Q: What does HSE06 give for the calcium gold arsenide Ca₂AuAs [Fm-3m] (+1.5% biaxial strain in the (110) plane)?
A: The theoretical electronic band gap is 0.30 eV.

Task: estimate the LDA result for WSnS4 [P3m1] (on the lattice of WSnSe4).
Answer: DOS near EF (about ±0.2 eV) 0.348 states/eV per atom

In the lab, ScN (Fm-3m) shows a highest zone-centre phonon of 340.7 cm⁻¹ (film, spectroscopic ellipsometry).
Task: estimate the LDA result for rock-salt ScN [Fm-3m] (remark: without LO-TO splitting).
Answer: highest-frequency Γ mode without LO–TO splitting 318 cm^-1

Task: estimate the PBE result for AlB2-type TiB₂ [P6/mmm].
Answer: lowest zone-centre optic mode frequency (negative when imaginary) 510.7 cm^-1

Experimentally, unstrained InP (sphalerite, F-43m) has a band gap of 1.35 eV (at Γ).
Task: estimate the GW (G₀W₀@LDA) result for the indium phosphide InP (-0.75% uniaxial strain along [110]).
Answer: theoretical minimum direct band gap 1.217 eV

Task: estimate the PBE+U result for the silver iron fluoride AgFe₂F₇ [C2/c].
Answer: net spin moment 0.00 μB/atom

Task: estimate the PBE result for ferruccite (NaBF₄) (+1% biaxial strain in the (001) plane) (remark: without LO-TO splitting).
Answer: highest-frequency Γ mode without LO–TO splitting 1052 cm^-1

Task: estimate the LDA result for ScB₄N₅ [R3m].
Answer: hole conductivity effective mass (directional harmonic mean) 0.752 m₀

Task: estimate the PBE result for ordered Hf₀.₂₅Ti₀.₇₅O₂ [P-4m2].
Answer: mean atomic volume 10.5 Å3/atom

Task: estimate the r2SCAN result for an atomically thin sheet of copper fluoride CuF₂ (-1.2% biaxial strain in its plane).
Answer: mean distance to the closest neighbouring atom 1.912 Å, vertical distance between the top and bottom atoms 1.917 Å, distance from fluorine to the closest atom in its first coordination shell 1.912 Å and maximum first-shell bond length around fluorine 1.914 Å

In the lab, WSSe (P3m1) shows an optical gap of 1.89 eV (film, 1 layer, 4 K, reflectance contrast and photoluminescence).
Q: What does GW (G₀W₀@PBE) give for WSSe [P-6m2]?
A: The theoretical electronic band gap is 1.20 eV.

Task: estimate the PBE result for the lead hafnium ruthenium oxide Pb₂HfRuO₆ [P4/mmm] (at 3 GPa).
Answer: change in cell volume -1.890 %

Q: What does LDA give for the zirconium molybdenum nitride ZrMoN₂ [P-3m1]?
A: The heat of formation is -1.48 eV per atom.

In experiments on SnO2 (P42/mnm), the band gap is 3.7 eV (n-type).
Q: What does PBE0@PBE give for rutile SnO₂ [P4₂/mnm] (at 8 GPa)?
A: The theoretical minimum direct band gap is 3.891 eV.

Q: What does PBE give for HfN [P63/mmc]?
A: The lowest zone-centre optic mode frequency (negative when imaginary) is 121.3 cm^-1.

Task: estimate the PBEsol result for CdAgCu2 [P4/mmm].
Answer: DOS near EF (about ±0.2 eV) 0.289 states/eV per atom

Task: estimate the optB88-vdW result for ordered W₀.₅Mo₀.₅Te₂ [P-6m2].
Answer: mean atomic volume 27.2 Å3/atom

Task: estimate the MACE-MPA-0+D3(BJ) (machine-learned potential) result for BiSbTe₃ [P3m1] (+1.5% uniaxial strain along [11-20]).
Answer: mean atomic volume 32.8 Å3/atom

Q: What does vdW-DF-cx give for ordered In₁.₅Ga₀.₅O₃ [R3] (+2.4% uniaxial strain along [0001])?
A: The theoretical minimum direct band gap is 1.089 eV.

Task: estimate the PBEsol result for MnNbC2 [Amm2].
Answer: heat of formation 0.36 eV per atom

Q: What does PBE+U give for TiSiO₄ [Cmmm] (-2.25% biaxial strain in the (010) plane, other dimensions held)?
A: The theoretical electronic band gap is 1.45 eV.

Q: What does PBEsol give for the vanadium molybdenum oxide V₂MoO₆ [P4₂/mnm]?
A: The net spin moment is 0.03 μB/atom.

Q: What does PBEsol give for the beryllium calcium oxide BeCaO₂ [I-42d]?
A: The mean atomic volume is 10.1 Å3/atom.

Q: What does PBEsol give for the platinum nickel silicide PtNiSi₂ [P2₁/m] (Pm order with 50% unlike pairs)?
A: The DOS near EF (about ±0.4 eV) is 0.320 states/eV per atom.